DFT results

Calculations on TiAg (Pmma, orthorhombic) with DFT (LDA) yield a total magnetic moment per atom of 0.29 μB per atom.
Calculations on CoAu2In2 (P3m1) with r2SCAN+SOC yield a total magnetic moment per atom of 0.30 μB per atom.
Calculations on TaTi4CN4 (P3m1, trigonal) with mBEEF (remark: doubtful: the run may have ended in a false, metastable or unconverged electronic or spin state) yield a total magnetic moment per atom of 0.31 μB per atom.
Calculations on CdGdPtGe2 (I-4m2, tetragonal) with DFT-PBEsol yield a total magnetic moment per atom of 1.39 μB per atom.
With DFT-HSE06, we obtain for Co3PtN (Pm-3m, cubic) a total magnetic moment per atom of 1.23 μB per atom.
With r2SCAN+rVV10, we obtain for copper metavanadate (P-1, triclinic) (+1% uniaxial strain along [001], other dimensions held) a total magnetic moment per atom of 0.11 μB per atom.
With DFT (LDA), we obtain for MgCdHgCuO4 (Cm, monoclinic) a total magnetic moment per atom of 0.00 μB per atom.
Calculations on CrAu2Pd (P4/mmm) with BEEF-vdW yield a total magnetic moment per atom of 1.07 μB per atom.
Calculations on CoC2N2S2 (C2/m) (at 2 GPa) with SCAN+rVV10 yield a total magnetic moment per atom of 0.43 μB per atom.
Calculations on FeCu2Ga4 (I4/mmm, tetragonal) (on the lattice of FeCu2Al4) with DFT-PBEsol yield a total magnetic moment per atom of 0.04 μB per atom.
Experiment gives CrFeCoGe (F-43m) a saturation moment per atom of 0.75 μB (polycrystal, 5 K, M(H) in a PPMS). Calculations on CrFeCoGe (F-43m, cubic) with DFT-r2SCAN (remark: doubtful: the cells may be in different spin or electronic states, so their differences needn't come from the stated change) yield a total magnetic moment per atom of 1.65 μB per atom.
With PBEsol+SOC, we obtain for GdIr2Ga2 (I4/mmm, tetragonal) (+2% uniaxial strain along [001], other dimensions held) a total magnetic moment per atom of 1.41 μB per atom.
Calculations on nickel oxide (Cmcm, orthorhombic) with DFT-PBEsol yield a total magnetic moment per atom of 0.00 μB per atom.
With DFT-HSE06, we obtain for Ru2Al (P-3m1, trigonal) (remark: not the ground state) a total magnetic moment per atom of 0.35 μB per atom.
With r2SCAN+rVV10, we obtain for TiCrNiAl (F-43m, cubic) a total magnetic moment per atom of 1.27 μB per atom.
Calculations on Mn3Mo (Immm, orthorhombic) (-2.4% biaxial strain in the (001) plane) with optB86b-vdW yield a total magnetic moment per atom of 0.74 μB per atom.